Benchmark for CeRu2Si2 (I4/mmm)

C13
- calculated, optB88-vdW: 83.7 GPa
- calculated, DFT-LDA: 104 GPa
- calculated, HSEsol: 70.5 GPa
- calculated, AM05: 100 GPa
- calculated, BLYP: 50.8 GPa
- calculated, rev-vdW-DF2: 91 GPa
- calculated, vdW-DF-cx: 97.6 GPa
- calculated, rVV10: 83.6 GPa
- calculated, OFR2: 90.1 GPa
- calculated, BEEF-vdW: 82.1 GPa
- expt.: 80.6 GPa (tetragonal ThCr2Si2-type, 300 K, elastic constants reported in earlier work)

C33
- calculated, optB88-vdW: 213 GPa
- calculated, BLYP: 147 GPa
- calculated, OFR2: 230 GPa
- calculated, BEEF-vdW: 212 GPa
- calculated, HSEsol: 192 GPa
- calculated, rev-vdW-DF2: 229 GPa
- calculated, vdW-DF-cx: 242 GPa
- calculated, AM05: 247 GPa
- calculated, DFT-LDA: 252 GPa
- calculated, rVV10: 212 GPa
- expt.: 121.5 GPa (tetragonal ThCr2Si2-type, 300 K, elastic constants reported in earlier work)

Lattice constant a
- calculated, HSE06+D3: 4.155 Å
- calculated, HSE06 hybrid DFT: 4.204 Å
- calculated, MS2: 4.174 Å
- calculated, DFT (PBEsol): 4.154 Å
- calculated, r2SCAN+D3: 4.183 Å
- calculated, DFT-LDA: 4.129 Å
- calculated, DFT (PBE): 4.198 Å
- calculated, PBE+D3: 4.158 Å
- calculated, PBE0: 4.208 Å
- calculated, r2SCAN meta-GGA: 4.201 Å
- calculated, optB88-vdW: 4.211 Å
- calculated, r2SCAN+D4: 4.19 Å
- calculated, vdW-DF2: 4.317 Å
- calculated, revTPSS: 4.16 Å
- expt.: 4.192 Å (ThCr2Si2 type)
- expt.: 4.19 Å
- expt.: 4.185 Å (diffraction)